Benchmark for Bi5O7Br (Cmce)

Volume
- lab: 18.86 Å³/atom (293 K, diffraction)
- calculated, r2SCAN+rVV10: 18.71 Å³/atom